Rb2PdF5 (No. 123), +2.4% (100) biaxial strain, out-of-plane dimension fixed by HSE06 => computed electronic band gap 0.00 eV
Sc6AlSnC2 (Fm-3m) by HSE06 => computed electronic band gap 0.00 eV
Li2O (P42/mnm) by GGA-PBEsol => computed electronic band gap 3.49 eV; vs observed: Li2O (Fm-3m): optical gap 6.6 eV (optical absorption)
CsLaO2 (No. 166) by vdW-DF2 => computed electronic band gap 2.67 eV
Au3TaSe4 (No. 215) by GW (G0W0 from r2SCAN) => computed electronic band gap 1.00 eV
CsGaS2 (No. 5), cell parameters taken from CsGaSe2 by DD-PBE0 => computed electronic band gap 5.14 eV
MoSi (Cmcm) by HSE06 => computed electronic band gap 0.00 eV
La2In2TeSe3 (Pm) by TPSSh => computed electronic band gap 0.28 eV
CoAg2Cu (No. 123) by HSE12s => computed electronic band gap 0.00 eV
Ti2SiGe (No. 10) by HSE06 => computed electronic band gap 0.00 eV
MgHfSiO5 (Cc), at 4 GPa by HSE06 => computed electronic band gap 6.25 eV
WRu2VC4 (No. 25) by HSE12s => computed electronic band gap 0.00 eV
W2TiSi2C5 (R3m) by HSE06 => computed electronic band gap 0.00 eV
Ca3SnF2 (No. 63) by GGA-PBEsol => computed electronic band gap 1.01 eV
TaNiRhZn (No. 119), cell parameters taken from TaIrRhZn by HSE06 => computed electronic band gap 0.00 eV
InGa3P2Bi2 (Pm) by vdW-DF3-opt2 => computed electronic band gap 0.00 eV
monoclinic Cu2SiS3 (No. 9), sheared by +3.6% between the [010] and [100] axes by ωB97X => computed electronic band gap 7.48 eV; vs observed: unstrained Cu2SiS3 (Cc): band gap 2.56 eV (powder)
Sc6Sn2C (Fm-3m) by HSE06 => computed electronic band gap 0.00 eV
PdAg5 (Cmmm), +1.6% biaxial strain in the (100) plane by GGA-PBEsol => computed electronic band gap 0.00 eV
LiNbO3-type zinc metastannate, under uniaxial strain of +2.25% in the [0001] direction, other dimensions fixed by r²SCAN => computed electronic band gap 1.82 eV; vs observed: unstrained ZnSnO3 (R3c): band gap 3.4 eV
silver fluoride (No. 194), (0001) biaxial strain, ε = +2.4% by HSE06 (remark: doubtful: it relaxed to a cell whose proportions differ from the given one's by over 8%) => computed electronic band gap 1.63 eV; vs observed: unstrained AgF (Fm-3m): band gap 2.8 eV (4.8 K)
YNiAg (No. 63), cell parameters taken from YPtAg by HSE06 => computed electronic band gap 0.00 eV
TiHfSSe3 (No. 156), at p = 1.5 GPa by HSE06 (remark: doubtful) => computed electronic band gap 0.35 eV
Zn3S2Te (No. 156), (0001) biaxial strain, ε = -0.5% by GGA-PBEsol => computed electronic band gap 0.19 eV
CaAgCu4 (No. 216) by MS2 => computed electronic band gap 0.00 eV
YScZr (No. 107) by GGA-PBEsol => computed electronic band gap 0.00 eV
InGa2Sb3 (No. 119) by HSE06 => computed electronic band gap 0.42 eV
TiCo5 (No. 189) by mBEEF (remark: doubtful) => computed electronic band gap 0.00 eV
Ca2PtGaO6 (No. 148) by HSE06 => computed electronic band gap 0.00 eV
Li2ScBS4 (No. 82) by HSE12s+SOC => computed electronic band gap 3.50 eV
InGaAl2N4 (R3m) by HSE06 => computed electronic band gap 2.21 eV
W5Nb3 (No. 115) by HISS => computed electronic band gap 0.00 eV